Simulation summary

Calculations on fluorite-type SrCl2 (+3% biaxial strain in the (001) plane) with PBE+D3(BJ) (remark: without LO-TO splitting) yield a highest-frequency Γ mode without LO–TO splitting of 188 cm^-1. Calculations on 2H delafossite InCuO2 (at 4 GPa) with GGA-PBEsol yield a lowest optical-branch frequency at the BZ center (negative for an imaginary mode) of 32.27 cm^-1, a Tr(κ_L)/3 at 300 K of 26.95 W/mK, a κ_lat ⊥ c at 300 K of 24.55 W/mK, a κ_L,c(300 K) of 31.74 W/mK and a direction-averaged lattice contribution to the thermal conductivity at 300 K with every element isotopically pure of 27.46 W/mK. With GGA-PBEsol, we obtain for α-AlF3 (R-3c) an elastic constant C33 of 169.2 GPa, an elastic constant C44 of 73.99 GPa, a Poisson's ratio (Voigt–Reuss–Hill average) of -0.008, a v_L (polycrystal) of 6.265 km s⁻¹, a polycrystalline shear wave velocity of 4.448 km s⁻¹ and a Debye temperature from elastic wave velocities of 644.5 K. Calculations on α-GeTe with GGA-PBEsol yield a Debye temperature from elastic wave velocities of 253.4 K. When it is measured, the Debye temperature is 205 K (trigonal, distorted NaCl, calorimetric, three-dimensional Debye fit, 50 K to room temperature). With r²SCAN, we obtain for rock-salt NbC (Fm-3m, cubic) (+0.8% biaxial strain in the (001) plane) a volume per atom of 11 Å³/atom. In experiments on unstrained NbC (Fm-3m), the volume is 11.16 Å³/atom (diffraction). Calculations on cubic ordered In0.75Al0.25Sb (P-43m, cubic) with GGA-PBEsol (remark: without LO-TO splitting) yield a highest-frequency Γ mode without LO–TO splitting of 290 cm^-1. With PBE+rVV10L, we obtain for tetragonal NbTi2CN2 (I4mm, tetragonal) a computed E_gap of 0.0 eV. With r²SCAN, we obtain for fluorite-type CoSi2 (Fm-3m, cubic) an electron-phonon resistivity at 300 K of 9 μΩ·cm. In experiments on CoSi2 (Fm-3m), the resistivity is 24 μΩ cm. With GGA-PBEsol, we obtain for tetragonal TaZrC2 (P4/mmm, tetragonal) a G_VRH of 207.9 GPa, a VRH-averaged elastic modulus E of 503.1 GPa, a highest zone-center phonon frequency of the computed cell of 643.2 cm^-1, a Poisson's ratio (Voigt–Reuss–Hill average) of 0.209, a v_L (polycrystal) of 7.353 km s⁻¹ and a polycrystalline shear wave velocity of 4.457 km s⁻¹. Calculations on zinc-blende ZnSe (F-43m, cubic) with GGA-PBEsol yield a G_VRH of 28.72 GPa, a VRH-averaged elastic modulus E of 75.24 GPa, an elastic constant C11 of 89.68 GPa, an elastic constant C12 of 54.12 GPa and an elastic constant C44 of 39.61 GPa. Experiment gives it a shear modulus of 29.1 GPa, a Young's modulus of 67 GPa (polycrystal, standard CVD), a C11 of 81 GPa (298 K), a C12 of 49.8 GPa (cubic) and a C44 of 44.05 GPa (cubic, single crystal, 298 K, constant E). Calculations on tetragonal ordered Sc0.5Al0.5N (P-4m2, tetragonal) (-2.4% biaxial strain in the (001) plane) with GGA-PBEsol yield a K_0 of 182 GPa. Calculations on Al2ZnO4 spinel (+1.6% uniaxial strain along [001]) with HSE06@PBE yield a computed lowest direct bandgap of 5.907 eV. With PET-MAD-S 1.6 (machine-learned potential), we obtain for CdO (Fm-3m) (+0.8% uniaxial strain along [111]) a volume per atom of 13 Å³/atom. When unstrained CdO (Fm-3m) is measured, the volume is 12.94 Å³/atom (diffraction). With vdW-DF2, we obtain for cubic Ir2Ca (Fd-3m, cubic) (on the lattice of SrIr2) an average DOS within approximately ±0.2 eV of the Fermi level of 1.200 states/eV per atom. With rVV10, we obtain for TaW2CN2 (P-6m2) an E_form of -0.5 eV per atom. Calculations on trigonal PtRb2Si2 (P-3m1, trigonal) with GGA-PBEsol yield a volume per atom of 40 Å³/atom.